Compound & Symmetry & Functional & Volume [Å³ per atom] & observed \\
\hline
rock-salt TaC & Fm-3m & r2SCAN-L & 11.2 & volume 11.04 Å³/atom (diffraction) \\
alpha-Ta5Si3 & I4/mcm & hybrid DFT (HSE06) & 15.8 & volume 15.44 Å³/atom (diffraction) \\
MoSi2-type Hf$_{2}$Cu & - & PET-OMATPES (a learned potential that was trained on r2SCAN), at its own relaxed structure and not DFT's & 18.4 & volume 18.64 Å³/atom (diffraction) \\
monoclinic TaNi$_{3}$ & - & DFT (PBEsol) & 11.9 & TaNi3 (Pmmn): volume 12.22 Å³/atom (diffraction) \\
antifluorite Li2Te & Fm-3m & vdW-DF-cx & 23.0 & volume 22.93 Å³/atom (diffraction) \\
hcp thallium & - & r2SCAN+D4 & 29.6 & volume 28.57 Å³/atom (297 K, diffraction) \\
orthorhombic terbium manganite & - & optB86b-vdW & 11.3 & volume 11.43 Å³/atom (diffraction) \\
lithium hydride (LiH) & Fm-3m & MACE-MPA-0 (a learned potential that was trained on PBE), at its own relaxed structure and not DFT's & 8.0 & volume 8.45 Å³/atom (diffraction) \\